CuCaGe2O6 in P21/c by r2SCAN+U => distance to the convex hull 26 meV atom⁻¹, mass density 4.87 g/cm³
GaCuRhMg3Y3 in P-6 by r2SCAN => imaginary part of the interband dielectric function at 0.5 eV 87, imaginary part of the interband dielectric function at 0.75 eV 58, imaginary part of the interband dielectric function at 1 eV 29, imaginary part of the interband dielectric function at 1.25 eV 26, imaginary part of the interband dielectric function at 1.5 eV 25, imaginary part of the interband dielectric function at 2 eV 22
NiScBN in P4/nmm by r2SCAN => perceptual lightness L* 64, color coordinate a* -1, b* coordinate in CIELAB colour space -4, chroma C* 4
LiMgMoF6 in P-31c by r2SCAN+U => Mo 4d orbital occupancy per atom 3.8, occupied Mo 4d band centre relative to the VBM -2.27 eV, F 2p orbital occupancy per atom 5.7, occupied F 2p band centre relative to the VBM -4.22 eV
h-erbium manganite by r2SCAN+U (remark: 4f levels left out) => theoretical smallest direct gap 1.33 eV; vs experimental value: band gap = 1.6 eV (hexagonal, approximate value, p-type)
CeNd2PmN4 in P2/m by HSE06 (remark: 4f moments left out) => largest unsigned sphere-projected magnetic moment among cerium sites 0.70 μ_B
Pb3Li2Se4 in C2/m by r2SCAN+rVV10 => effective mass of electrons 0.24 m_e
Na3GaB4O9 in P21/m by r2SCAN => average volume per atom 10.7 A^3/atom; vs experimental value: volume = 10.63 Å³/atom (293 K, diffraction)
ZnTl3Na3Br8 in R-3m by r2SCAN+rVV10 => electric field gradient (EFG) V_zz at zinc nuclei 0.139 ×10²¹ V/m², asymmetry parameter of the electric field gradient at Zn 0.00, abs(C_Q) for Zn 0.409 MHz, highest ν_NQR(Zn) 0.123 MHz
AuCo6La12 in Im-3 by r2SCAN => mass density 7.15 g/cm³
TcBr3Cl in Cc by r2SCAN+rVV10 => shortest Tc–Cl bond length 2.26 Å, shortest Tc–Br bond length 2.40 Å
AgCu2La3 in P-3m1 by r2SCAN => orbital-resolved DOS at E_F for La 5d (eV⁻¹ per La atom) 0.98, orbital-resolved DOS at E_F for La 4f (eV⁻¹ per La atom) 0.12, orbital-resolved DOS at E_F for Cu 3d (eV⁻¹ per Cu atom) 0.11, orbital-resolved DOS at E_F for Ag 4d (eV⁻¹ per Ag atom) 0.069
NpCoCsS3 in Cmcm by r2SCAN+rVV10 => occupied Np 5f band centre relative to the VBM -1.17 eV, S 3p orbital occupancy per atom 4.7, occupied S 3p band centre relative to the VBM -3.41 eV
K3PuB2O6 in C2/m by r2SCAN => magnetisation μ_0M 0.32 T
NiNbTe2 in P21/c by r2SCAN+rVV10 => Te 5p orbital occupancy per atom 4.2, occupied Te 5p band center relative to the Fermi level -3.57 eV
Ga9Hf2Sc in P4/mmm by r2SCAN => orbital-resolved DOS at E_F for Sc 3d (eV⁻¹ per Sc atom) 0.34, orbital-resolved DOS at E_F for Hf 5d (eV⁻¹ per Hf atom) 0.39, orbital-resolved DOS at E_F for Ga 4s (eV⁻¹ per Ga atom) 0.082, orbital-resolved DOS at E_F for Ga 4p (eV⁻¹ per Ga atom) 0.16
Mg4BaSi3 in P4/mmm by r2SCAN => perceptual lightness L* 76, color coordinate a* -1, b* coordinate in CIELAB colour space -3, chroma C* 3
SnSc2K2Se6 in C2/m by r2SCAN+rVV10 => distance to the convex hull 18 meV atom⁻¹, E_coh 4.20 eV atom⁻¹, mass density 4.10 g/cm³, spin-orbit-corrected formation energy per atom -1.476 eV atom⁻¹
CsLaIn2Cl6 in R3 by r2SCAN+rVV10 => occupied In 5s band centre relative to the VBM -1.87 eV, In 5p orbital occupancy per atom 0.8, Cl 3p orbital occupancy per atom 5.5, occupied Cl 3p band centre relative to the VBM -2.45 eV
ordered W0.5Mo0.5B in I-4m2 by r2SCAN => W 5d orbital occupancy per atom 4.9, occupied W 5d band center relative to the Fermi level -4.34 eV, Mo 4d orbital occupancy per atom 5.2, occupied Mo 4d band center relative to the Fermi level -3.89 eV, B 2p orbital occupancy per atom 2.5, occupied B 2p band center relative to the Fermi level -5.85 eV
Ga3IrNi2Ti3 in P-62m by r2SCAN => orbital-resolved DOS at E_F for Ti 3d (eV⁻¹ per Ti atom) 0.57, orbital-resolved DOS at E_F for Ni 3d (eV⁻¹ per Ni atom) 0.45, orbital-resolved DOS at E_F for Ir 5d (eV⁻¹ per Ir atom) 0.26, orbital-resolved DOS at E_F for Ga 4s (eV⁻¹ per Ga atom) 0.011, orbital-resolved DOS at E_F for Ga 4p (eV⁻¹ per Ga atom) 0.16
Pt2SrSb2 in C2/m by r2SCAN => theoretical band-gap energy (incl. SOC) 0.00 eV; vs experimental value: Pt2SrSb2 (phase not stated): band gap = 0 eV (a metal, no gap)
IrAgS2 in R-3m by r2SCAN => average Bader volume per Ag atom 25.3 Å^3, average Bader volume per Ir atom 15.7 Å^3, average Bader volume per S atom 18.7 Å^3
Sn3In3La2 in Pmmm by r2SCAN => small-sphere absorption in water over the 400–700 nm range 15 μm²/μm³, small-sphere absorption in water over the 700–1350 nm range 3.2 μm²/μm³